First-principles data

Compound; Space group; Case; Functional; Remark; Result; experimental value
anatase TiO2 with 1 Mg for Ti and 2 Ta for Ti in 8 formula units; -; lowest arrangement found, stress-free, space group Cm, the ideal anatase cell's axes a ≤ b; DFT (PBEsol); not checked against measurements; "a 3.804 Å; lattice constant b 3.812 Å; lattice parameter c 9.771 Å; V/f.u. 35.41 Å3; maximum lattice angle deviation from 90° 0.1 deg"; -
layered hexagonal (held flat) AlN with Sc on 50% of the cation sites; -; clamped to the wurtzite phase's (0001) plane at +1% biaxial strain, one quasi-random Al24Sc24N48 cell; r2SCAN meta-GGA; not checked against measurements; "lattice constant a 3.410 Å; lattice constant c 4.446 Å"; -
polar Pca2₁ phase of HfO2 with 6.25 cat.% La and compensating vacancies on 1.56% of O sites; -; (001) film, equibiaxial strain +1%, one SQS realization, cell contents Hf30La2O63; DFT-LDA; not checked against measurements; "lattice constant a 5.263 Å; b 5.053 Å; lattice constant c 5.009 Å"; -
polar orthorhombic (Pca21) ZrO2 with Ti on 6.25% of the cation sites; -; (111) film, equibiaxial strain -1%, one SQS realization, cell contents Zr30Ti2O64; DFT-LDA; not checked against measurements; "lattice constant a 5.179 Å; b 4.974 Å; lattice constant c 4.994 Å"; -
half-Heusler MgPtSb; F-43m; -; r2SCAN meta-GGA; -; a 6.292 Å; a = 6.263 Å (filled zincblende type)
AlN with dual cation substitution by Mg (4.17%) and V (2.08%) in the layered-hexagonal (h-BN-type) phase, layers held planar; -; zero stress, one Al45Mg2VN48 special quasirandom structure (SQS); r2SCAN+rVV10; not checked against measurements; "lattice constant a 3.300 Å; lattice constant c 4.146 Å"; -
(100) 180° DW in the tetragonal phase of PbTi0.667Zr0.333O3; -; 180-site random alloy, single realization; r2SCAN+rVV10; -; "a (single domain) 3.964 Å; unit-cell parameter c in the single-domain state 4.193 Å"; -
layered hexagonal (held flat) GaN with Lu on 25% of the cation sites; -; stress-free, one quasi-random Ga36Lu12N48 cell; DFT (PBEsol); not checked against measurements; "lattice constant a 3.461 Å; lattice constant c 4.674 Å"; -
(Al, V) co-doped rutile TiO2 with 1 Al and 1 V on Ti sites in 16 formula units; -; lowest-energy config. found, stress = 0, SG Cm, ideal rutile axes, a ≤ b; DFT-LDA; not checked against measurements; "a 4.542 Å; lattice constant b 4.542 Å; lattice parameter c 2.908 Å; V/f.u. 29.99 Å3; maximum lattice angle deviation from 90° 0.4 deg"; -
ZrO2 in the polar orthorhombic Pca2_1 phase; -; (011) thin film under +2% biaxial strain; r2SCAN+rVV10; not checked against measurements; "lattice constant a 5.376 Å; b 5.066 Å; lattice constant c 5.102 Å"; -
wurtzite GaN doped with 4.17% B on the cation sites; -; zero stress, one Ga46B2N48 special quasirandom structure (SQS); DFT-LDA; not checked against measurements; "lattice constant a 3.127 Å; lattice constant c 5.100 Å"; -
anatase TiO2 with 4 Mg for Ti and 8 Ta for Ti in 12 formula units; -; lowest arrangement found, stress-free, space group P-1, the ideal anatase cell's axes a ≤ b; DFT (PBEsol); not checked against measurements; "a 3.884 Å; lattice constant b 3.896 Å; lattice parameter c 10.041 Å; V/f.u. 37.99 Å3; maximum lattice angle deviation from 90° 0.4 deg"; -
a (100) superlattice of rutile TiO2 and HfO2; -; 2 and 2 cation planes in turn, stress-free, space group Pc, the ideal rutile cell's axes; DFT-LDA; not checked against measurements; "a 4.667 Å; lattice constant b 4.661 Å; lattice parameter c 3.095 Å; V/f.u. 33.67 Å3; maximum lattice angle deviation from 90° 0.1 deg"; -
La3Ga4Cl; I4/mcm; -; r2SCAN meta-GGA; -; "a 8.202 Å; lattice parameter c 11.410 Å"; a = 8.195, c = 11.363 Å (293 K, diffraction)
Ga-doped CaTiO3 perovskite with 1 Ga on Ti sites and 1 interstitial hydrogen per 8 f.u.; -; most favorable arrangement found, cell and ions relaxed, space group P1, referred to pseudo-cubic axes a ≤ b ≤ c; DFT-LDA; not checked against measurements; "a 3.768 Å; lattice constant b 3.776 Å; lattice parameter c 3.780 Å; V/f.u. 53.77 Å3; average bond angle at the anions bridging octahedra 152.2 deg; maximum lattice angle deviation from 90° 1.6 deg"; -
wurtzite Al0.83Sc0.17N doped with 33.3% Ga on the cation sites; -; zero stress, one Al24Ga16Sc8N48 special quasirandom structure (SQS); HSE06 hybrid DFT; not checked against measurements; "lattice constant a 3.202 Å; lattice constant c 5.091 Å"; -